DFT results

AM05 predicts that Co2SSe (space group I-42d, No. 122) has a ΔE_f of -0.14 eV atom⁻¹.
LDA (VWN) predicts that GaMnNbRu (space group F-43m, No. 216) has a net magnetic moment μ of 0.21 μB per atom.
LDA (VWN) gives Ir4MgSc (space group F-43m, No. 216) a density of states within about 0.2 eV of the Fermi energy of 0.904 states/eV per atom.
Experiment gives unstrained RhSn2 (I4/mcm) a volume of 19.37 Å³/atom (diffraction). MACE-MPA-0 (machine-learned potential) gives RhSn2 (space group I4/mcm, No. 140) (-1% biaxial strain in the (110) plane) an atomic volume of 19.9 Å³ per atom.
HSE06 gives AlSc3 (space group Pm-3m, No. 221) a density of states within about 0.2 eV of the Fermi energy of 1.095 states/eV per atom, a mean magnitude of the group velocity on the Fermi surface of 3.375 10⁵ m/s, a Hill shear modulus of 44.27 GPa, a Young's modulus E in the Hill approximation of 108.6 GPa, an elastic modulus C11 of 108.9 GPa and an elastic modulus C12 of 44.99 GPa.
WC gives PbS3Sr2 (space group Immm, No. 71) a computed E_g of 2.18 eV.
HSE06+D3(BJ) gives Hf2Sn3Se10 (space group P-3m1) (on the lattice of Hf2Sn3S10) a computed E_g of 0.67 eV.
r²SCANh gives SSe5SnZr2 (space group Cm, No. 8) (+0.8% biaxial strain in the (001) plane) a computed lowest direct bandgap of 1.034 eV.